How well do first-principles methods describe Rb2WCl6 (Fm-3m)?

Formation energy. Calculations give -1.475 eV/atom with GGA-PBEsol, -1.414 eV/atom with PW91, -1.571 eV/atom with PET-OMat-S (machine-learned potential), -1.431 eV/atom with SevenNet-l3i5 (machine-learned potential) and -1.389 eV/atom with GGA-PBE. Measurements give -1430 kJ/mol, or -1.647 eV/atom (formation enthalpy, 298 K, combustion calorimetry) and -1429 kJ/mol, or -1.646 eV/atom (formation enthalpy, single crystal, 298 K).

Lattice constant a. Calculations give 10.2 Å with GGA-PBE. Measurements give 9.957 Å (293 K, diffraction), 10.02 Å (synchrotron powder X-ray diffraction) and 10 Å (K2PtCl6 type, X-ray powder diffraction).

Volume. Calculations give 30.18 Å³/atom with SevenNet-l3i5 (machine-learned potential), 34.03 Å³/atom with RPBE, 29.52 Å³/atom with PW91, 30.1 Å³/atom with PET-OMat-S (machine-learned potential), 30.39 Å³/atom with MACE-MPA-0 (machine-learned potential), 26.32 Å³/atom with rev-vdW-DF2, 27.18 Å³/atom with rSCAN, 27.02 Å³/atom with PET-MAD-S 1.6 (machine-learned potential), 26.49 Å³/atom with GGA-PBEsol, 27.38 Å³/atom with r²SCAN, 26.51 Å³/atom with PET-OMAD-S (machine-learned potential) and 29.48 Å³/atom with GGA-PBE. Experiment gives 27.42 Å³/atom (293 K, diffraction).

Highest zone-center phonon (calculated without LO-TO splitting). Calculations give 335.9 cm⁻¹ with GGA-PBE, 328.9 cm⁻¹ with PET-OMat-S (machine-learned potential) and 350.4 cm⁻¹ with r²SCAN. In the lab it is 348 cm⁻¹ (powder, Raman).